Simulation summary

Q: What does DFT-LDA give for BaCuTeF (P4/nmm)?
A: The mass density is 6.788 g/cc, the mean NN distance is 2.606 Å, the unit-cell parameter a is 4.320 Å, the lattice constant c is 9.108 Å and the mean bond length between the Te site and its 4 nearest neighbours is 2.617 Å.
In the lab, it shows a = 4.43, c = 9.371 Å (cell quoted from ICSD entry 245624).

Task: estimate the GGA-PBE result for La2ScTaO7 (Cmmm) (remark: doubtful).
Answer: mh* (harmonic average over directions) 1.497 m_0

Q: What does GGA-PBEsol give for ordered Sn0.375Si0.125Ge0.5 (P-43m)?
A: The DOS within ~0.2 eV of EF is 0.029 states/eV per atom.

Task: estimate the PET-OMat-S (machine-learned potential) result for Hf3Si3N8 (Pm).
Answer: formation energy -1.22 eV per atom

Q: What does HSEsol give for CrVO3 (R3c) (under +4.5% shear between [1-100] and [11-20])?
A: The net spin moment is 0.20 μ_B/atom.

Task: estimate the DFT-LDA result for Li2SrGeS4 (I-42m) (+0.8% (001) biaxial strain).
Answer: electron effective mass 0.41 m_0

Q: What does EAM (force field) give for Fe2Pd (P-6m2)?
A: The average volume per atom is 12.9 A^3/atom.

Q: What does PBEsol0 give for ordered PbSe0.5Te0.5 (P3m1)?
A: The calculated Eg is 1.96 eV.
Measurements on PbSe0.5Te0.5 (alloy, Fm-3m) find a band gap of 0.3 eV (300 K, optical gap).

Q: What does r2SCAN+rVV10 give for Ti3MoSi3Ge (Pmm2)?
A: The DOS within ~0.2 eV of EF is 0.494 states/eV per atom.

Task: estimate the DFT-LDA result for ordered ZrGe0.25Si1.75 (C2).
Answer: DOS within ~0.4 eV of EF 0.339 states/eV per atom

Task: estimate the GGA-PBEsol result for TiCoNiAl (P4mm) (remark: doubtful).
Answer: average volume per atom 12.3 A^3/atom

Q: What does GGA-PBE give for NbWMo2 (Cmm2)?
A: The calculated Eg is 0.00 eV.